Computed values

PdSe2 (Pa-3); GGA-PBEsol; volume: 19 Å³ per atom [observed: PdSe2 (Pbca): volume 21.20 Å³/atom (diffraction)]
antifluorite Li2Se (Fm-3m, no. 225); PBEsol+D3(BJ); volume: 17 Å³ per atom [observed: volume 18.05 Å³/atom (diffraction)]
ordered In0.5Ga0.5Bi (P3m1, no. 156); PET-OMAD-S (machine-learned potential); volume: 35 Å³ per atom
ordered Si0.5Sn0.25Ge0.25 (P-4m2, no. 115); GFN1-xTB (tight binding); volume: 25 Å³ per atom
Cd1 S4 Se1 Zn4 (R3m, no. 160); GGA-PBE; volume: 22 Å³ per atom
InB2P3 (Imm2); PET-OMAD-S (machine-learned potential); volume: 15 Å³ per atom
In2GaAlSb2As2 (Pmm2); r²SCAN; volume: 29 Å³ per atom
ilmenite NaSbO3 (R-3, no. 148); MACE-MPA-0+D3(BJ) (machine-learned potential); volume: 13 Å³ per atom [observed: volume 12.92 Å³/atom (diffraction)]